crystal	space group	system	method	remark	result	experiment
Hf2ZrTiO8	C222	S substituting for O (next to 1 Hf, 1 Ti and 1 Zr), 1 in 32	DFT-PBEsol	-	unit-cell edge length a 5.571 Å; unit-cell edge length b 10.41 Å; lattice parameter c 5.579 Å; average of the 3 shortest interatomic distances from the doping site 2.420 Å; relative change in mean atomic volume 1.126 %	-
SbTaS₄	-	2D sheet	PET-MAD-S 1.6 (machine-learned potential)	-	maximum zone-centre vibrational frequency of the computational cell 348.0 cm-1	-
BN	P6̄m2, hexagonal	-	r2SCAN+rVV10	-	volume 8.8 Å³/atom	BN (F-43m): volume = 5.91 Å³/atom (diffraction)
Ge₂SiC	P4̄m2, tetragonal	Si_C⁰ defect, 32-atom cell, chemical potentials of the pure elements	WC	doubtful: it includes the strain energy of another functional's geometry	formation enthalpy -1.63 eV	-
LiFeAs(1 0 0) slab	P4/nmm, tetragonal	film thickness 3.8 Å	DFT-PBEsol	doubtful: it includes the strain energy of another functional's geometry	surface energy 1.24 J/m²	-
tetragonal MoGe₂	-	V_Ge⁰ defect, germanium-rich, 27 atoms/cell	AM05	doubtful: it includes the strain energy of another functional's geometry	formation enthalpy 2.39 eV	-
FeBiSbTe₄	R3m, rhombohedral	2D sheet, layer count 2	optB88-vdW	-	magnetic moment 0.56 μB/atom	-
ordered Ta₀.₇₅Nb₀.₂₅S₂	Cm, monoclinic	V_S⁰ defect (site 2 of 4), 24-atom cell, chemical potentials of the pure elements	PET-OMAD-S (machine-learned potential)	doubtful: it includes the strain energy of another functional's geometry	formation enthalpy 3.01 eV	-